Computed values

Zn2Hg4Se3S3 [P1]
functional: r2SCAN meta-GGA
volume: 25.2 Å^3/atom

NaLiBe2Sb2 [P-3m1], +2.4% uniaxial strain along [11-20]
functional: DFT (PBEsol)
volume: 19.6 Å^3/atom

Mg2RhAu4 [I4/mmm]
functional: vdW-DF2
volume: 20.5 Å^3/atom

Nb-W-Al compound NbWAl [Imma, orthorhombic]
functional: DFT-LDA
volume: 16.0 Å^3/atom

Rb$_{2}$CaThO$_{4}$ (rubidium calcium thorium oxide) [P2/m, monoclinic]
functional: r2SCAN meta-GGA
volume: 18.4 Å^3/atom

molybdenum diphosphide [Cmc2$_{1}$, orthorhombic]
functional: r2SCAN-L
volume: 14.9 Å^3/atom

hawleyite (cadmium sulphide)
functional: r2SCAN meta-GGA
volume: 25.4 Å^3/atom
experiment: volume = 24.81 Å³/atom (diffraction)

SrCd$_{2}$PbTeSe$_{3}$ [Pm, monoclinic]
functional: HSE06 hybrid DFT
volume: 32.1 Å^3/atom

lanthanum indate [P6$_{3}$/mmc, hexagonal], -2% [11-20] uniaxial strain
functional: r2SCAN+SOC
volume: 15.6 Å^3/atom
experiment: unstrained LaInO3 (Pnma): volume = 13.97 Å³/atom (295 K, diffraction)

InAl$_{2}$PAs$_{2}$ [Imm2, orthorhombic], P = 0.5 GPa
functional: DFT (PBEsol)
volume: 23.5 Å^3/atom

GaGeO$_{3}$ [P-31m, trigonal]
functional: DFT (PBEsol)
volume: 12.7 Å^3/atom

Al$_{3}$BN$_{4}$ [P-43m, cubic], P = 4.5 GPa
functional: PET-OMAD-S (machine-learned potential)
volume: 9.1 Å^3/atom

B20 cobalt monosilicide, +1.2% [110] uniaxial strain
functional: DFT-LDA
volume: 10.4 Å^3/atom

YAsO$_{3}$ [R3m, rhombohedral]
functional: SCAN+rVV10
volume: 17.1 Å^3/atom

Ge$_{5}$C [I-4m2, tetragonal]
functional: optB88-vdW
volume: 20.0 Å^3/atom

2H-barium nickelate [P6$_{3}$/mmc, hexagonal]
functional: DFT-LDA
volume: 12.5 Å^3/atom
experiment: volume = 13.20 Å³/atom (diffraction)

K$_{2}$NaNbO$_{8}$ (potassium sodium niobium oxide) [I-42m, tetragonal]
functional: AM05
volume: 14.2 Å^3/atom

Hf$_{3}$RuN$_{4}$ (hafnium ruthenium nitride) [Cmmm, orthorhombic]
functional: MACE-MPA-0 (machine-learned potential)
volume: 11.3 Å^3/atom

orthorhombic lanthanum yttrium oxide, P = 6 GPa
functional: r2SCAN+D3(BJ)-ATM
volume: 14.6 Å^3/atom

Cs$_{2}$AuBr (cesium gold bromide) [Fm-3m, cubic]
functional: vdW-DF3-opt2
volume: 38.3 Å^3/atom

Ba$_{2}$WO$_{5}$ (barium tungsten oxide) [Pnma, orthorhombic], +2.4% [100] uniaxial strain
functional: r2SCAN meta-GGA
volume: 15.5 Å^3/atom

BaIn2Ga2 [I4/mmm]
functional: MS1
volume: 26.1 Å^3/atom

Y-Ru-In compound Y$_{3}$Ru$_{2}$In [P4/mmm, tetragonal]
functional: SevenNet-l3i5 (machine-learned potential)
volume: 22.6 Å^3/atom

Ag-Sn compound AgSn$_{2}$ [Fm-3m, cubic], under biaxial strain of +1.6% in the (111) plane
functional: PBEsol+D3(BJ)
volume: 23.7 Å^3/atom

silicon carbide [P-6m2, hexagonal]
functional: GFN1-xTB (tight binding)
volume: 16.0 Å^3/atom
experiment: SiC (R3m): volume = 10.35 Å³/atom (diffraction)

La-Zn-Ga compound LaZnGa [Imm2, orthorhombic]
functional: r2SCAN meta-GGA
volume: 22.5 Å^3/atom

CsScSeTe [R3m, rhombohedral]
functional: r2SCAN meta-GGA
volume: 32.6 Å^3/atom

Sr-Rh-Zn compound Sr$_{2}$RhZn [R3m, rhombohedral]
functional: DFT (PBEsol)
volume: 31.3 Å^3/atom

Co-Ni-Al compound CoNi$_{2}$Al$_{3}$ [P4/mmm, tetragonal]
functional: PET-OMAD-S (machine-learned potential)
volume: 11.6 Å^3/atom

CoNiW$_{2}$P$_{4}$ (cobalt nickel tungsten phosphide) [P-3m1, trigonal]
functional: rev-vdW-DF2
volume: 13.3 Å^3/atom

Ca$_{2}$PtInN (calcium platinum indium nitride) [P4/mmm, tetragonal]
functional: mBEEF
volume: 20.9 Å^3/atom

Cr2PtAu5 [I4/mmm]
functional: r2SCAN+rVV10
volume: 16.3 Å^3/atom